Compound & Space group & System & lab value & Theory & Result \\
\hline
RbCu$_4$S$_3$ & #123 & Se-on-S substitution (8-fold site), substituted fraction x = 1/12 & - & PBEsol & unit cell dimension a 3.851 Å; c-axis lattice parameter 9.445 Å; ⟨d⟩ from the doped site to its 8 NNs 2.523 Å; relative change in mean atomic volume 1.112 % \\
ZnSiSb2 & R3m & - & - & PBEsol & unit cell dimension a 4.270 Å; c-axis lattice parameter 20.72 Å \\
Hf$_5$TiN$_6$ & #123 & Zr-on-Hf substitution (site 1 of 3), Zr doping level: 10% & - & r²SCAN & unit cell dimension a 3.170 Å; c-axis lattice parameter 13.47 Å; ⟨d⟩ from the doped site to its 6 NNs 2.266 Å; relative change in mean atomic volume 0.414 % \\
Sc$_2$GaN$_3$ & #71 & Si-on-N substitution (site 1 of 2), Si doping level: 6.67% & - & PBE & unit cell dimension a 3.217 Å; lattice constant b 4.643 Å; c-axis lattice parameter 9.457 Å; ⟨d⟩ from the doped site to its 6 NNs 2.561 Å; relative change in mean atomic volume 6.698 % \\
MnP-type zirconium monotelluride & #62 & - & a = 7.391, b = 3.772, c = 6.943 Å (293 K, diffraction, on the paper's own axes) & PBE & unit cell dimension a 7.423 Å; lattice constant b 3.802 Å; c-axis lattice parameter 7.030 Å; crystallographic density D$_x$ 7.325 g/cm3; mean NN distance 2.892 Å; min. internuclear distance 2.892 Å \\
TiNbN2 & P-6m2 & - & - & PBE & unit cell dimension a 2.964 Å; c-axis lattice parameter 5.354 Å \\
MnSb2Se4 & C2/m & Ti substituting for Sb (5-fold site), 25% Ti & - & rev-vdW-DF2 & unit cell dimension a 13.17 Å; lattice constant b 3.857 Å; c-axis lattice parameter 15.28 Å; ⟨d⟩ from the doped site to its 5 NNs 2.603 Å; relative change in mean atomic volume -2.122 % \\
MoFePtNi & #99 & - & - & PBE & unit cell dimension a 2.686 Å; c-axis lattice parameter 7.514 Å; crystallographic density D$_x$ 12.42 g/cm3; mean NN distance 2.603 Å; min. internuclear distance 2.542 Å \\
In$_4$TeSe$_2$S & #156 & Sb-on-Se substitution (site 2 of 2), substituted fraction x = 1/8 & - & PBE+D3(BJ) & unit cell dimension a 4.120 Å; c-axis lattice parameter 16.39 Å; ⟨d⟩ from the doped site to its 3 NNs 2.773 Å; relative change in mean atomic volume 0.739 % \\
Sc$_2$InN$_3$ & #164 & S-on-N substitution (next to 3 In and 3 Sc), substituted fraction x = 1/12 & - & PBE & unit cell dimension a 3.288 Å; c-axis lattice parameter 8.031 Å; ⟨d⟩ from the doped site to its 6 NNs 2.481 Å; relative change in mean atomic volume 4.485 % \\
Ge$_8$S$_2$Se$_3$Te$_3$ & #6 & Bi-on-Ge substitution (site 4 of 8), Bi doping level: 6.25% & - & rVV10 & unit cell dimension a 9.109 Å; lattice constant b 4.021 Å; c-axis lattice parameter 11.66 Å; ⟨d⟩ from the doped site to its 3 NNs 2.993 Å; relative change in mean atomic volume 0.847 % \\
moganite (SiO2) & C2/c & N substituting for O (site 2 of 3), 4.17% N & - & PBEsol & unit cell dimension a 13.90 Å; lattice constant b 4.941 Å; c-axis lattice parameter 8.796 Å; ⟨d⟩ from the doped site to its 2 NNs 1.708 Å; relative change in mean atomic volume 0.406 % \\